crystal	symmetry	method	calculated energy gap [eV]	measured
SrNb₂O₆	P3̄1m, trigonal	HSE	5.3	SrNb2O6 (P21/c): band gap = 4.18 eV (powder, UV-vis diffuse reflectance absorption edge)
Ba₅BiI₅	C2/m, monoclinic	HSE	0.0	-
ZnNi₁₂O₆(OH)₁₀F₄	C2/m, monoclinic	r2SCAN+U	3.0	-
AgAlSeS	I2₁2₁2₁, orthorhombic	r2SCAN+rVV10	2.1	-
TlCuZn₁₄S₁₆	I4̄2m, tetragonal	DD-r2SCANH with spin-orbit coupling	2.1	-
Cs₃Na₂SnP₃	Cmce, orthorhombic	HSE	1.9	-
thortveitite-type Mg₂As₂O₇	-	HSE	5.6	-
CuThNS	R3̄m, rhombohedral	HSE	2.4	-
NaLa2FeO6	P21/c	HSE	2.8	-
SrSiN2	I-42d	r²SCAN	3.8	SrSiN2 (P21/c): optical gap = 4.2 eV (roughly, at an unstated temperature)
Ra₃Ge₂Si₂Se	I4cm, tetragonal	HSE	1.3	-
Al₆ON₅Cl	Cc, monoclinic	HSE	3.9	-
Li9MoN5	I-4	DD-RSH-CAM with spin-orbit coupling	4.1	-
RbIn₄As₃Te₂	P4̄m2, tetragonal	HSE	0.7	-
ordered RhIn₀.₈Al₀.₂	P2/m, monoclinic	r²SCAN	0.0	-
LiTiPt2	Fm-3m	r²SCAN	0.0	-